Calculated properties

| compound | space group | system | functional | result | experimental value |
|---|---|---|---|---|---|
| LiVSi2O6 | C2/c | - | DFT (PBE) | B_0 119 GPa | - |
| MgClF | P213 | - | hybrid DFT (HSE06) | computed bandgap 7.15 eV | - |
| Na5Ba2MnSi2 | Amm2 | - | DFT (r2SCAN) | mean atomic volume 34.0 Å³/atom | - |
| Mg2CdMoO6 | R3 | - | hybrid DFT (HSE06) | computed bandgap 3.40 eV | - |
| Y2MgGe2 | Immm | - | DFT (r2SCAN) | ΔH_f -0.77 eV/atom | - |
| K3CuO3 | P63/m | - | DFT (r2SCAN) | mass density 2.75 g/cm^3; energy above the convex hull of competing phases 31 meV/atom; cohesive energy 3.31 eV/atom | - |
| Cs3CoS3 | Cmcm | anion: S | DFT (r2SCAN) | hydrolysis energy (forming H2S) -0.42 eV per H₂O | - |
| Rb2KMoF6 | Fm-3m | - | r2SCAN+U | mean atomic volume 18.8 Å³/atom | volume 17.69 Å³/atom (diffraction) |
| TlAgTe | Pnma | - | an optimally tuned hybrid with spin-orbit coupling | computed bandgap 0.77 eV | - |
| ordered LiBr0.5Cl1.5 | R-3m | - | DFT (r2SCAN) | computed bandgap 1.97 eV | - |
| Li13Ga5 | Amm2 | - | DFT (PBE) | ΔH_f -0.25 eV/atom | - |
| ordered CdBr0.75Cl1.25 | Pm | - | HSEsol | computed E_g^dir 4.30 eV; mass density 4.20 g/cm^3; energy above the convex hull of competing phases 2 meV/atom | - |
| NaAgAl2S4 | Pc | - | HSEsol | computed E_g^dir 3.88 eV; mass density 2.99 g/cm^3; energy above the convex hull of competing phases 12 meV/atom | - |
| ScRhSi2 | Pnma | - | DFT (r2SCAN) | mass density 5.61 g/cm^3; energy above the convex hull of competing phases -40 meV/atom; cohesive energy 5.65 eV/atom; density of states at the Fermi level 0.17 per eV per atom | density 5.62 g/cm³ (ordered YZn3 type, from lattice constants, X-ray diffraction) |
| ZnCr2O7 | I-4 | - | r2SCAN+U | mass density 1.79 g/cm^3; energy above the convex hull of competing phases 93 meV/atom | - |
| SrNiGe | Pnma | - | DFT (r2SCAN) | B_0 52 GPa | - |
| K2Au3Tl | R-3m | - | DFT (PBE) | mean atomic volume 26.6 Å³/atom | - |
| Na2GaSb | Fm-3m | - | DFT (r2SCAN) | mass density 4.01 g/cm^3; cohesive energy 2.15 eV/atom | - |
| Rb2FeAuF6 | Fm-3m | - | r2SCAN+U | maximum atomic magnetic moment μ_max 4.03 Bohr magnetons; saturation magnetic polarisation J_s 0.00 T; energy by which FM order is favored over the best competing order -20 meV per magnetic atom | - |
| Eu2O2I | I4/mmm | - | DFT (PBE) | ΔH_f -2.66 eV/atom | - |
| VMnNi6 | Fm-3m | - | r2SCAN+rVV10 | ΔH_f -0.17 eV/atom | - |
| ScNiGe | P63/mmc | - | DFT (r2SCAN) | mass density 6.32 g/cm^3; energy above the convex hull of competing phases 67 meV/atom; cohesive energy 4.97 eV/atom; density of states at the Fermi level 0.44 per eV per atom | - |
| O3-NaScO2 | R-3m | no spin | DFT (r2SCAN) | ΔH_f -3.11 eV/atom | - |
| WC-type VN | P-6m2 | - | DFT (r2SCAN) | mean atomic volume 8.5 Å³/atom | VN (Fm-3m): volume 8.77 Å³/atom (diffraction) |